DFT results

hybrid DFT (HSE06) run on In₃BN₂P₂ [P3m1, #156] finished: ΔHf = 0.07 eV/atom
SOGGA run on CdGa₄Sb₄Te [R3m, #160] finished: ΔHf = -0.11 eV/atom
SOGGA run on TlGaAl₃As₅ [Imm2, #44] (remark: doubtful: it includes the strain energy of another functional's geometry) finished: ΔHf = -0.21 eV/atom
LDA+SOC run on Cd₂Hg₂SSe₃ [P3m1, #156] finished: ΔHf = -0.39 eV/atom
TM run on Ti₂Ge₂O₇ [C2/m, #12] (remark: doubtful: it includes the strain energy of another functional's geometry) finished: ΔHf = -2.21 eV/atom
DFT (PBEsol) run on Sc₃InAl₂N₆ [P3̄m1, #164] finished: ΔHf = -1.36 eV/atom
DFT (r2SCAN) run on Ga₄AlAs₂P₃ [Imm2, #44] finished: ΔHf = -0.53 eV/atom
SCAN run on tetradymite-type Te₂Bi₂Se (remark: doubtful: it includes the strain energy of another functional's geometry) finished: ΔHf = -0.23 eV/atom [observed: formation enthalpy = -101.6 kJ/mol (powder, 298 K, EMF of concentration cells)]
revTPSS run on BaNi [P63/mmc] (remark: doubtful: it includes the strain energy of another functional's geometry) finished: ΔHf = 0.14 eV/atom
hybrid DFT (HSE06) run on AgIn4Sb [C2/m] (remark: doubtful: it includes the strain energy of another functional's geometry) finished: ΔHf = 0.08 eV/atom
SevenNet-l3i5 (machine-learned potential) run on CdMg2Zn2Se5 [R3m] finished: ΔHf = -0.89 eV/atom
BEEF-vdW run on RbH₂I [Pmmn, #59] (remark: doubtful: it relaxed to a cell whose proportions differ from the given one's by over 8%) finished: ΔHf = -0.85 eV/atom
DFT (r2SCAN) run on Hf₃VN₄ [P6̄m2, #187] finished: ΔHf = -1.58 eV/atom
DFT (r2SCAN) run on Au4Ga3 [I4/mmm] finished: ΔHf = -0.14 eV/atom
DFT (r2SCAN) run on Cd₃STeSe [Cm, #8] finished: ΔHf = -0.69 eV/atom
hybrid DFT (HSE06) run on Ti2NbAu [P4/mmm] finished: ΔHf = -0.23 eV/atom